Calculated properties

Within r²SCAN+U, CoFO (Pmn2_1) is found to have a shear modulus of 70 GPa and a Young's modulus of 183 GPa.
Within r²SCAN+rVV10, F3GaIn5O9Tl (P1) is found to have a density of 7.45 g/cm³ and an energy above competing phases of 24 meV/atom.
O5V2 (Pnma) was studied in HSE06 hybrid DFT, where its volume equals 15.3 Å³/atom. In the lab, O5V2 (Pmmn) shows a volume of 12.80 Å³/atom (292 K, diffraction).
Within DD-r²SCANH, NSi (Pbca) is found to have an excess of the least direct gap over the band gap by DD-r2SCANH of 0.00 eV.
Within HSE06 with spin-orbit coupling where it matters, averaged at 300 K, over all directions, BeCaFP (R-3m) (carriers: holes) is found to have a mean hole mass in HSE06 of 0.81 mₑ.
Within r2SCAN meta-GGA, As2PaY (R-3m) is found to have a net magnetic moment of 0.00 μB/atom.
Within HSE06 hybrid DFT, BeO6Sr2W (Fm-3m) is found to have a theoretical least direct gap of 4.12 eV and a theoretical band gap with spin-orbit coupling of 4.00 eV.
BC24N7Zr32 (Pmmm) was studied in r2SCAN meta-GGA, where its density equals 6.68 g/cm³, its energy above competing phases equals 13 meV/atom, its cohesive energy equals 7.56 eV/atom and its states at Fermi level equals 0.18 per eV per atom.
Within r2SCAN meta-GGA, the (011) facet of Ge12O48PbSi11 (P1) is found to have a surface energy of 0.85 J/m2.
Ba5Ge3 (P4/ncc) was studied in r2SCAN meta-GGA, where its volume equals 38.2 Å³/atom. Experimentally, it has a volume of 37.54 Å³/atom (298 K, diffraction).
Y2O2Te (I4/mmm) was studied in HSE06 hybrid DFT, where its theoretical band gap equals 1.64 eV.
Within HSE06 hybrid DFT, CaMn2O6Sr (Pmn2_1) is found to have a theoretical band gap of 2.33 eV.
V2Mo2O11 (R-3m) (scheme: MBD-FI, parts: layers) was studied in HSE06+MBD-FI (on r²SCAN+rVV10's structures), where its exfoliation energy in HSE06+MBD-FI equals 36.3 meV/Å².
Within r²SCAN+rVV10, the (100) facet of PbS (Pnma) is found to have a surface energy of 0.27 J/m2.
The (0001) facet of KPSn (P6_3mc) was studied in r²SCAN+rVV10 (remark: may be polar), where its surface energy equals 0.54 J/m2.
The (001) surface of Cu2NiSi (P4/nmm) (no spin) was studied in r2SCAN meta-GGA, where its surface energy equals 1.49 J/m2.
A neutral Se-site vacancy in Pd17Se15 (Pm-3m) (Se-rich limit) was studied in r2SCAN meta-GGA, where its formation energy equals 2.10 eV.
Within r2SCAN meta-GGA, As4Ge3O12 (I-43d) is found to have a formation energy of -1.48 eV/atom.
Within r²SCAN+rVV10, MgZnGa2Al2Te2Se6 (P2) is found to have a net magnetic moment of 0.00 μB/atom.
Within r2SCAN meta-GGA, the (001) facet of Bi2O5Ti (P2_1) (remark: perhaps lowered by a distortion) is found to have a surface energy of 0.49 J/m2.
Within HSE06 hybrid DFT, MoN32PSi14 (P1) is found to have a theoretical band gap of 3.37 eV.
Within r2SCAN meta-GGA, CsK2 (Fd-3m) is found to have a bulk modulus of 3 GPa.
BaY3Pt4 (Pmmn) was studied in DFT (PBEsol), where its volume equals 23.2 Å³/atom.
Within r²SCAN+rVV10, ZnInI3 (Pmma) is found to have a net magnetic moment of 0.00 μB/atom.